First-principles data

Sc₅Ag₄Tl in P4/mmm by HSE -> formation energy -0.31 eV/atom
CaAgAsS₄ in I4̄, I-4 order with 78% unlike pairs by B1WC (remark: doubtful: the cells may differ in a second way, such as a distortion that only some of them made, so their differences needn't come from the stated change) -> calculated band gap 2.24 eV
Al8N2P4SbAs in Amm2, -2.25% uniaxial strain along [001] by PET-OMat-S (machine-learned potential) -> volume 18.7 Å³/atom
Rh in Fm-3m by HSE -> density of states within about 0.2 eV of the Fermi level 0.894 states/eV per atom, mean Fermi velocity 7.963 10⁵ m/s
Zr₄FeIr₃ in I4/mmm by r²SCAN -> transverse speed of sound in a polycrystal 2.042 km/s, elastic Debye temperature 263.7 K
C₆HI₂N₃O₆ in C2, at 1.5 GPa by GW (G₀W₀@r²SCAN) -> calculated smallest direct gap 4.116 eV
CaNb₂In₄ in I4/mmm by rev-vdW-DF2 -> volume 22.5 Å³/atom
HgInTeI in P3m1, +0.8% biaxial strain in the (0001) plane by r²SCAN+D3(BJ) -> electron effective mass 0.14 m_e
InBiTe in Pnma by GGA-PBEsol -> calculated smallest direct gap 0.277 eV
RuIrCo in Pmm2 by TPSS -> magnetic moment 0.39 μB/atom
Si₂H₈N₂ in P2₁/c, at 2 GPa by r²SCAN+D3(BJ) -> volume 8.9 Å³/atom
V₃Cr₅ in P4/mmm by LDA -> density of states within about 0.2 eV of the Fermi level 0.613 states/eV per atom
Cr₄AlGa in P4/nmm by WC -> density of states within about 0.4 eV of the Fermi level 0.777 states/eV per atom
RbAsH₄ in C2 by GGA-PBEsol -> volume 17.2 Å³/atom
Ti₆InSn in Pmm2 by GGA-PBEsol -> density of states within about 0.2 eV of the Fermi level 1.013 states/eV per atom
MnPd₂In in Fm3̄m, +3% biaxial strain in the (001) plane, other dimensions held by LDA -> density of states within about 0.2 eV of the Fermi level 0.511 states/eV per atom, mean Fermi velocity 6.484 10⁵ m/s, spin polarisation near the Fermi level -24.98 %, largest spin moment on one atom 3.709 μB, magnetocrystalline anisotropy (positive for an easy axis) 0.017 meV/atom, magnetocrystalline anisotropy per volume (positive for an easy axis) 0.170 MJ/m³ [experimental value: unstrained MnPd2In (Fm-3m): ordered moment = 4.3 μB (powder, for Mn, neutron diffraction)]
LaC₂ (lanthanum carbide) in Fm3̄m, on the lattice of LaN2 by r²SCAN -> density of states within about 0.2 eV of the Fermi level 0.836 states/eV per atom, mean Fermi velocity 5.426 10⁵ m/s
BeSiP2 in Amm2 by r²SCAN -> shear modulus (Hill average) 72.87 GPa, Young's modulus (Hill average) 174.3 GPa, Poisson's ratio (Hill average) 0.196, longitudinal speed of sound in a polycrystal 8.850 km/s, transverse speed of sound in a polycrystal 5.441 km/s
Ti₃Sn in Pm3̄m, +1.12% shear strain between [110] and [001] by HISS -> density of states within about 0.2 eV of the Fermi level 0.803 states/eV per atom, energy relative to the unstrained cell 0.634 meV/atom, shear stress 1.158 GPa
MoIrCo₃Ni₃ in P4̄m2 by MACE-MPA-0 (machine-learned potential) -> lowest optical phonon at the zone centre (negative if imaginary) 107.1 cm⁻¹
PbBi₂HfO₆ in R3 by r²SCAN (remark: doubtful: two programs disagree under PBEsol) -> lattice constant c 14.92 Å
Zn₃HgSe₄ in Fmm2, Amm2 order by HSE -> volume 24.6 Å³/atom
β-barium metaborate, +2% uniaxial strain along [0001] by r²SCAN -> lattice constant a 12.54 Å, lattice constant c 12.96 Å, density 3.779 g/cm³, mean distance to the nearest neighbour 1.532 Å, shortest distance from O to its first shell of neighbours 1.318 Å, longest distance from O to its first shell of neighbours 1.415 Å [experimental value: unstrained BaB2O4 (β, R3c): a = 12.532, c = 12.712 Å, density = 3.85 g/cm³ (single crystal)]
TiSi in Pm-3m by MS2 -> volume 14.9 Å³/atom
CaPdGaGe in R3m by GGA-PBEsol -> formation energy -0.61 eV/atom
Li3Ag2Cu in Amm2 by mBEEF -> density of states within about 0.2 eV of the Fermi level 0.298 states/eV per atom
CoPdNi₄ in C2/m by GGA-PBEsol (remark: without LO-TO splitting) -> highest zone-center phonon 293 cm-1
Fe₂Si (diiron silicide) in P3̄m1, +1.6% uniaxial strain along [0001], other dimensions held by HSE12 -> calculated band gap 0.00 eV
CoMn₂Ni₆ in C2/m by r²SCAN -> density of states within about 0.2 eV of the Fermi level 0.676 states/eV per atom, spin polarisation near the Fermi level -52.28 %, largest spin moment on one atom 3.472 μB
Ta₂ZrTiSi₄ in Pm, on the lattice of Hf2ZrTiSi4 by GGA-PBEsol -> density of states within about 0.2 eV of the Fermi level 0.516 states/eV per atom
Cu₅Zn₄In in P4/mmm, -1.6% uniaxial strain along [110] by r²SCAN -> lattice constant a 2.987 Å, lattice constant c 14.79 Å, density 8.734 g/cm³, mean distance to the nearest neighbour 2.541 Å, shortest distance from In to its first shell of neighbours 2.779 Å, longest distance from In to its first shell of neighbours 3.201 Å
VPd₅Si in P4/mmm, on the lattice of TiPd5Si by r²SCAN -> elastic constant C13 129.5 GPa, elastic constant C33 273.4 GPa, elastic constant C44 76.44 GPa, largest spin moment on one atom 1.765 μB, Poisson's ratio (Hill average) 0.316, longitudinal speed of sound in a polycrystal 5.336 km/s